Task: estimate the WC result for the (10-10) surface of Y2SnC (P63/mmc) (15.5 Å film).
Answer: mean density of states in a window of roughly ±0.2 eV centred on E$_{F}$ 0.447 states/eV per atom

Q: What does SCAN give for B$_{3}$CCa$_{4}$Ru$_{4}$ (No. 107)?
A: The mean density of states in a window of roughly ±0.4 eV centred on E$_{F}$ is 0.519 states/eV per atom.

Task: estimate the DFT-PBEsol result for the Pt$_{Mo}$ defect in β-B$_{2}$Mo (No. 166) (1 in 8).
Answer: mean density of states in a window of roughly ±0.4 eV centred on E$_{F}$ 0.365 states/eV per atom

Task: estimate the HSE03 result for a (11-20) slab of Mn$_{3}$Co$_{3}$Si$_{2}$ (manganese cobalt silicide) (No. 160) (5.9 Å film).
Answer: net magnetization 2.00 μB/atom

Task: estimate the DFT-r2SCAN result for the Cr$_{Ti}$ defect (7-fold site) in Ti$_{5}$Se$_{4}$ (titanium selenide) (No. 87) (1 in 15).
Answer: unit-cell parameter a 9.645 Å, unit-cell parameter c 3.477 Å, ⟨d$_{NN}$⟩ (dopant site, 7-fold coordination) 2.600 Å and per-atom volume change ΔV/V$_{0}$ -1.280 %

Q: What does SevenNet-l3i5 (machine-learned potential) give for the neutral H$_{i}$ defect in intermetallic W$_{3}$Mo$_{5}$ (No. 99) (32-atom cell, W-rich)?
A: The energy of formation is 0.46 eV.

Q: What does DFT-r2SCAN give for the neutral V$_{Ta}$ defect in HfTaB$_{4}$ (hafnium tantalum boride) (No. 191) (54-atom cell)?
A: The mean outward displacement of first-shell atoms from the defect site is -0.050 Å and the maximum displacement of a host atom from its unrelaxed position is 0.057 Å.

Q: What does DFT-r2SCAN give for a (001) slab of intermetallic TiV$_{5}$W$_{6}$ (No. 71) (13.0 Å film)?
A: The mean density of states in a window of roughly ±0.2 eV centred on E$_{F}$ is 0.982 states/eV per atom.

Task: estimate the vdW-DF-cx result for the (110) surface of Ni3AuZn2 (P4/mmm) (4.0 Å film) (remark: doubtful).
Answer: WF 4.65 eV

Q: What does DFT-r2SCAN give for the neutral V$_{C}$ defect (next to 6 Hf) in C$_{2}$Hf$_{3}$N$_{2}$Ti (No. 123) (32-atom cell)?
A: The mean density of states in a window of roughly ±0.4 eV centred on E$_{F}$ is 0.322 states/eV per atom.

Task: estimate the HISS+SOC result for a sheet of W2Mo3S10 (Cm) (1 layer).
Answer: E$_{vac}$ − E$_{CBM}$ 4.20 eV

Task: estimate the PBEsol+D3(BJ) result for a sheet of Bi2O2BrI (P4mm) (1 layer).
Answer: hole effective mass (harmonic mean over directions) 0.445 m_0

Q: What does DFT-HSE06 give for Sc$_{2}$Si$_{3}$ (scandium silicide) (No. 43) (remark: doubtful: it includes the strain energy of another functional's geometry)?
A: The enthalpy of formation is -0.63 eV/atom.

Task: estimate the DFT-r2SCAN result for intermetallic Ru$_{3}$Rh$_{2}$CoAl$_{6}$ (No. 71).
Answer: V/N 12.9 A^3/atom

Q: What does DFT-PBEsol give for a neutral N vacancy in Zr8C4N3O (R-3m) (32-atom cell)?
A: The mean density of states in a window of roughly ±0.4 eV centred on E$_{F}$ is 0.273 states/eV per atom.

Q: What does MACE-MPA-0 (machine-learned potential) give for the neutral V$_{Mg}$ defect (14-fold site) in intermetallic Mg$_{6}$Ag$_{5}$Sn (No. 12) (24-atom cell, from the pure elements)?
A: The energy of formation is 1.15 eV.

Task: estimate the DFT (LDA) result for the neutral V$_{Ge}$ defect (site 1 of 3) in GeSi (No. 186) (36-atom cell).
Answer: theoretical HOMO-LUMO energy gap ΔE$_{HL}$ 0.000 eV

Task: estimate the DFT (LDA) result for the P$_{B}$ defect in Ta$_{3}$B$_{2}$ (tantalum boride) (No. 127) (1 in 12).
Answer: mean density of states in a window of roughly ±0.4 eV centred on E$_{F}$ 0.260 states/eV per atom

Q: What does mTASK give for a substitutional vanadium impurity at the Mg site in chalcopyrite As$_{2}$MgSi (No. 122) (1 in 10)?
A: The net spin magnetization integrated over the cell is 3 μ_B and the maximum atom-resolved spin moment is 2.776 μ_B.

Q: What does HISS give for a (010) slab of intermetallic AgCu$_{5}$ (No. 65) (21.9 Å film)?
A: The WF is 4.24 eV.

Q: What does DFT-HSE06 give for a (101)-oriented slab of intermetallic Pd$_{2}$AgCu$_{3}$ (about 8 Å thick ({310} on the underlying cubic axes), with Ni for the outermost Cu)?
A: The theoretical band gap is 0.00 eV.

Q: What does r2SCAN+D4+SOC give for a 2D sheet of AlAsSSi (No. 156) (3 layers)?
A: The CBM effective mass is 0.69 m_0.

Task: estimate the DFT-PBEsol result for Cl substituting for O in Ba2DyNbO6 (Fm-3m) (16.7% Cl) (remark: doubtful).
Answer: mean density of states in a window of roughly ±0.4 eV centred on E$_{F}$ 0.712 states/eV per atom

Q: What does PET-OMat-S (machine-learned potential) give for a neutral Y-on-Ga antisite in YCu2Ga2 (I4/mmm) (25-atom cell, from the pure elements)?
A: The energy of formation is 1.52 eV.

Q: What does HSEsol give for a (10-11) slab of intermetallic Ni$_{2}$Sn$_{3}$ (No. 167) (10.5 Å film)?
A: The theoretical band gap is 0.00 eV.

Task: estimate the DFT-HSE06 result for the Se$_{O}$ defect in scheelite-type CaMoO$_{4}$ (1 in 16).
Answer: theoretical max. energy gap near E$_{F}$ 3.168 eV and theoretical HOMO-LUMO energy gap ΔE$_{HL}$ 3.168 eV
In the lab, undoped CaMoO4 (tetragonal scheelite, I41/a) shows a band gap of 3.79 eV (powder, UV-vis diffuse reflectance).

Q: What does DFT-r2SCAN give for Ni substituting for Cr (site 1 of 3) in TlCr5Se8 (P-1) (1 in 10)?
A: The unit-cell parameter a is 3.660 Å, the cell length b is 9.077 Å, the unit-cell parameter c is 9.614 Å, the ⟨d$_{NN}$⟩ (dopant site, 6-fold coordination) is 2.464 Å and the per-atom volume change ΔV/V$_{0}$ is -0.541 %.

Task: estimate the HISS result for a (010) slab of Cu$_{2}$GeSe$_{3}$ (No. 36) (10.1 Å film).
Answer: E$_{vac}$ − E$_{CBM}$ 4.19 eV

Q: What does r2SCAN+rVV10 give for the neutral N$_{i}$ defect in intermetallic TaFePt$_{14}$ (No. 123) (32-atom cell)?
A: The mean density of states in a window of roughly ±0.4 eV centred on E$_{F}$ is 0.884 states/eV per atom, the near-E$_{F}$ spin polarization is -3.43 %, the net spin magnetization integrated over the cell is 10.24 μ_B and the maximum atom-resolved spin moment is 3.593 μ_B.

Q: What does PBEsol+SOC give for the (001) surface of SrPo (Fm-3m) (16.9 Å film)?
A: The E$_{vac}$ − E$_{CBM}$ is 2.82 eV.

Task: estimate the DFT-r2SCAN result for a (11-20) slab of BrEu$_{2}$P (No. 166) (8.4 Å film).
Answer: near-E$_{F}$ spin polarization 99.98 % and maximum atom-resolved spin moment 6.600 μ_B

Task: estimate the DFT-HSE06 result for the Sn$_{Ga}$ defect in Al$_{3}$As$_{2}$GaP$_{2}$ (No. 35) (1 in 4) (remark: doubtful: it includes the strain energy of another functional's geometry).
Answer: energy of substitution 1.93 eV